Calculated properties

[B3PW91] B2NP [No. 156]: calculated minimum direct band gap = 2.405 eV
[DFT-PBE] SnHfSi2O8 [No. 44], biaxially strained by +1.6% in the (001) plane: calculated minimum direct band gap = 2.945 eV
[DFT-PBE] In3GaP4 [No. 115], biaxially strained by -0.8% in the (001) plane: calculated minimum direct band gap = 0.590 eV [experiment: In0.75Ga0.25P (P63mc): band gap 1.6 eV (nanostructure, 10 K, photoluminescence assigned to band-to-band emission)]
[HSE06@PBE] Sr2AlTaO6 [C2/m]: calculated minimum direct band gap = 5.518 eV
[hybrid DFT (HSE06)] CdZnO2 [P3m1]: calculated minimum direct band gap = 0.982 eV
[PBE0@PBE] YLuAl2O6 [No. 164], +2% biaxial strain parallel to (10-10), zero out-of-plane strain: calculated minimum direct band gap = 6.202 eV
[B3LYP] AuSe2NbO7 [No. 63], constrained to the AgSe2NbO7 lattice: calculated minimum direct band gap = 2.232 eV
[LAK] SrPbBr4 [No. 129]: calculated minimum direct band gap = 3.354 eV
[DFT-PBEsol] Ba2SrPbHf4O12 [I4/mmm]: calculated minimum direct band gap = 3.717 eV
[PBEsol0] YScBN3 [No. 44]: calculated minimum direct band gap = 2.530 eV
[DFT-PBEsol] CuInC2O6 [No. 148], biaxially strained by +0.75% in the (0001) plane: calculated minimum direct band gap = 0.209 eV
[GW (G0W0 from PBEsol)] HfZrO4 [No. 115], +1.12% [110]/[001] shear strain: calculated minimum direct band gap = 6.051 eV
[DFT-PBEsol] LaLuO3 [No. 194], at p = 4 GPa: calculated minimum direct band gap = 3.226 eV [experiment: LaLuO3 (Pnma): optical gap 5.6 eV (at an unstated temperature, on a single crystal)]
[WC] CuInW2O8 [P2], -2% uniaxial strain along [001]: calculated minimum direct band gap = 0.798 eV
[HSE06@PBE] Ga2AlSb3 [No. 119]: calculated minimum direct band gap = 1.019 eV
[optB86b-vdW+U] HfZr2O6 [No. 164]: calculated minimum direct band gap = 3.780 eV
[hybrid DFT (HSE06)] tetragonal BaTiO3 [P4mm], -2% biaxial strain in the (001) plane: calculated minimum direct band gap = 3.963 eV [experiment: unstrained BaTiO3 (tetragonal, P4mm): smallest direct gap 3.13 eV (single crystal, 298 K, from k^2 extrapolation, optical absorption edge)]
[PBE0] GeSi3 [No. 160]: calculated minimum direct band gap = 2.497 eV
[GW (G0W0 from PBEsol)] ZrTiO4 [No. 65], biaxially strained by -2.4% in the (100) plane: calculated minimum direct band gap = 3.912 eV [experiment: unstrained ZrTiO4 (alloy, Pbcn): band gap 3.65 eV (diffuse reflectance at room temperature)]
[HSE06@PBE] MoSeTe, 2D sheet: calculated minimum direct band gap = 1.726 eV
[PBE+D3(BJ)] Bi3SbSTe5 [No. 1], +2.25% [010]/[100] shear strain (remark: doubtful: it relaxed to a cell whose proportions differ from the given one's by over 8%): calculated minimum direct band gap = 0.100 eV
[hybrid DFT (HSE06)] CuAlTi2O6 [No. 146], biaxially strained by -2.25% in the (0001) plane: calculated minimum direct band gap = 2.209 eV
[LAK] GaB4P5 [No. 8], biaxially strained by +2.4% in the (001) plane: calculated minimum direct band gap = 1.166 eV
[HSE06@PBE] InSbTe3, 2D sheet: calculated minimum direct band gap = 1.388 eV
[GW (G0W0 from PBE)] Sn2S3Se [P3m1], +2.25% shear strain between [11-20] and [1-100]: calculated minimum direct band gap = 1.683 eV
[HSE06@PBE] Cs2PdF6 [No. 225]: calculated minimum direct band gap = 4.554 eV
[HSE06@PBE] beta-Si3N4, biaxially strained by -0.75% in the (10-10) plane: calculated minimum direct band gap = 6.138 eV [experiment: unstrained Si3N4 (c (cubic), Fd-3m): band gap 4.8 eV]
[optB88-vdW] Cs2RbBiF6 [No. 225], biaxially strained by +1.6% in the (001) plane: calculated minimum direct band gap = 4.918 eV
[BLYP] Li3AsO4 [Pmn21]: calculated minimum direct band gap = 3.866 eV
[hybrid DFT (HSE06)] AlN [No. 194]: calculated minimum direct band gap = 3.774 eV [experiment: AlN (F-43m): smallest direct gap 5.93 eV (film, spectroscopic ellipsometry)]
[GW (G0W0 from PBE)] cubic PbTiO3 [Pm-3m], at 4 GPa: calculated minimum direct band gap = 3.073 eV
[DFT-PBEsol] YSc2InN4 [No. 8], uniaxial strain ∥ [100]: +1%: calculated minimum direct band gap = 0.654 eV